First-principles data

Cu1 Pt2 [R-3m] by MEAM (force field) → atomic volume 14.3 Å^3/atom
tetratantalum hafnium pentacarbide [I4/m] by r2SCAN → atomic volume 11.3 Å^3/atom
Ca2 Cu1 Ru1 Zn6 [C2/m] by PBEsol → atomic volume 19.3 Å^3/atom
Au1 Bi1 O1 Se1 [Cmme] by r2SCAN → atomic volume 19.7 Å^3/atom
Ta3Au [P4/mmm] by PBEsol → atomic volume 17.4 Å^3/atom [lab value: Ta3Au (Pm-3n): volume 17.78 Å³/atom (diffraction)]
TiNiCuAl [Imm2] by r2SCAN+rVV10 → atomic volume 12.8 Å^3/atom
tristrontium aluminate [I4/mmm] by r2SCAN → atomic volume 12.9 Å^3/atom
Co5 Ir3 Mo8 [Fmm2] by r2SCAN → atomic volume 13.5 Å^3/atom